DFT results

alpha-WB in I41/amd; SCAN; bulk modulus 367 GPa; vs observed: bulk modulus = 381 GPa (powder, radial X-ray diffraction in a diamond anvil cell to 36 GPa)
CuLa<sub>3</sub>GeSe<sub>7</sub> in P6<sub>3</sub>, hexagonal, on the r2SCAN+rVV10 structure; PBE0; calculated least direct gap 2.88 eV; vs observed: band gap = 2.0 eV (hexagonal, approximate value)
NbKO<sub>3</sub> in Pm-3m, cubic; revPBE; volume 13.3 Å³/atom; vs observed: NbKO3 (P4mm): volume = 12.98 Å³/atom (diffraction)
L12 Al<sub>3</sub>Li; revPBE; volume 16.6 Å³/atom
Cr<sub>2</sub>Sr<sub>3</sub>O<sub>8</sub> in R-3m, rhombohedral, on the r2SCAN+U structure; r²SCAN+U with independent particles and HSE06's gap; electronic permittivity 4.12
hcp Y in P6<sub>3</sub>/mmc, hexagonal; LAK; volume 35.2 Å³/atom; vs observed: volume = 33.18 Å³/atom (diffraction)
Cr3Si-type AlNb<sub>3</sub>; GGA-PBEsol; lattice constant a 5.142 Å; vs observed: a = 5.187 Å (Cr3Si type)
fluorite CdF<sub>2</sub>; PET-OMAD, harmonic, on a structure that the potential relaxed and DFT didn't (remark: without LO-TO splitting); top optical phonon 301 cm-1; vs observed: highest zone-centre phonon = 315 cm⁻¹ (300 K, Raman scattering)
RhHo in Pm-3m, cubic; revPBE+D3; volume 18.9 Å³/atom; vs observed: volume = 19.44 Å³/atom (diffraction)
cubic TaYBa<sub>2</sub>O<sub>6</sub>; revPBE (remark: of the electrons alone, at long wavelengths); refractive index 2.14; birefringence 0.000
fluorite-type SrF<sub>2</sub>; HSE06+D3; electronic permittivity 2.11; vs observed: electronic permittivity = 2.08 (fluorite)
CoLaGe<sub>3</sub> in I4mm, tetragonal; revPBE+D3; net moment 0.00 μB/atom
zinc blende GaAs; revPBE+D3; volume 22.5 Å³/atom; vs observed: volume = 22.59 Å³/atom (diffraction)
Zr<sub>2</sub>La<sub>2</sub>O<sub>7</sub> pyrochlore; PET-MAD, Reuss's bound at 300 K, on a structure that the potential relaxed and DFT didn't; bulk modulus 149 GPa; vs observed: bulk modulus = 168 GPa (powder, synchrotron XRD in a diamond anvil cell)
MoPt in Pmma; r²SCAN+rVV10; energy of formation -0.35 eV/atom
vacancy-ordered double perovskite Rb2TeBr6 in Fm-3m; optB88-vdW; volume 34.6 Å³/atom